Computed values

## Sb [Pm-3m], at 0.5 GPa
DFT-PBEsol results
V/N: 29.1 Å³/atom
lab value: Sb (Pm-3m) at ambient pressure: volume = 31.55 Å³/atom (diffraction)

## Hg<sub>2</sub>Pt [No. 123], [110] axis strained uniaxially by -1.5%
PET-MAD-S 1.6 (machine-learned potential) results
wavenumber of the lowest-lying optical phonon at the Brillouin zone centre (negative if imaginary): 51.74 1/cm

## MoCrN<sub>2</sub> [No. 194], P-3m1 atomic arrangement with 25% mixed pairs
DFT-r2SCAN results
remark: doubtful: it includes the strain energy of another functional's geometry
energy relative to the P3m1 ordering with 12% unlike pairs: 31.66 meV per atom

## Tl<sub>2</sub>Ni<sub>3</sub>CrSe<sub>4</sub> [No. 115], [001] axis strained uniaxially by +1%
DFT-r2SCAN results
remark: doubtful
magnetic moment per atom: 0.38 Bohr magnetons per atom

## Cu<sub>2</sub>BaPBr [No. 107]
PW91 results
remark: doubtful: it includes the strain energy of another functional's geometry
formation energy per atom: -0.79 eV atom⁻¹

## SnLi<sub>2</sub>Cu [No. 225]
DFT-PBE results
theoretical density: 5.157 g/cm³
mean nearest-neighbour (NN) spacing: 2.737 angstrom
a-axis length: 6.322 angstrom
average of the 8 shortest interatomic distances from the Cu site: 2.737 angstrom

## NbHfPb<sub>2</sub>O<sub>6</sub> [No. 123], P4/mmm atomic arrangement with 67% mixed pairs
PET-OMAD-S (machine-learned potential) results
ΔE relative to the Fm-3m configuration: -1.184 meV per atom

## Ga₂AlInAs₃Sb [Pmm2, #25], -4.5% isotropic strain within the (010) plane
GFN1-xTB (tight binding) results
V/N: 23.6 Å³/atom

## SnO<sub>2</sub> [No. 154]
GW (G0W0 from PBEsol) results
calculated E<sub>g</sub>^dir: 3.204 eV
lab value: SnO2 (P42/mnm): band gap = 3.6 eV (300 K, optical)

## ScBiO<sub>3</sub> [No. 62], [100] axis strained uniaxially by +1.5%
DFT-PBEsol results
V/N: 13.0 Å³/atom
lab value: unstrained ScBiO3 (C2): volume = 13.73 Å³/atom (diffraction)

## ZrGeSi<sub>4</sub>N<sub>8</sub> [No. 6]
DFT-PBE results
formation energy per atom: -0.84 eV atom⁻¹

## MnMg<sub>4</sub>O<sub>5</sub> [No. 139], (001) plane strained biaxially by -2%
DFT-PBEsol results
ε<sub>⊥</sub> (normal to the (001) plane): 1.634 %

## ZnHgTe<sub>2</sub> [No. 156]
DFT-PBEsol results
V/N: 31.2 Å³/atom

## Ge5Si3 [P3m1], +0.5% uniaxial strain along [11-20]
Tersoff (force field) results
energy relative to the unstrained structure: 0.246 meV per atom
uniaxial normal stress (compression negative): 0.726 GPa

## Sn<sub>2</sub>RbCsI<sub>6</sub> [No. 123]
mBJ results
electron effective mass m*: 0.10 mₑ

## Ge<sub>2</sub>Si<sub>3</sub> [No. 44]
DFT-PBEsol results
V/N: 21.0 Å³/atom